DFT results

| compound | space group | case | theory | result | lab value |
|---|---|---|---|---|---|
| Hg2Cd2SeTe3 | #8 | - | DFT (PBEsol) | energy relative to the Amm2 ordering -0.622 meV/atom | - |
| wurtzite GaAs | #186 | - | TPSSh | E_onset (α = 10 μm⁻¹) 2.587 eV; optical reflectivity at a wavelength of 589 nm 32.91 %; refractive index at a wavelength of 589 nm 3.680; extinction coefficient k at 589 nm 0.194; refractive index at a wavelength of 193 nm 1.552; extinction coefficient k at 193 nm 2.954 | GaAs (zincblende, F-43m): refractive index = 3.65 (298 K) |
| Ga3Al3Mn2 | #21 | - | DFT-LDA | net magnetization 0.4 μB/atom | - |
| C14H6Br2O2 | #2 | at 8 GPa | PET-OMat-S+D3(BJ) (machine-learned potential) | V/N 9 A^3/atom | C14H6Br2O2 (P-1) at ambient pressure: volume = 11.91 Å³/atom (100 K, diffraction) |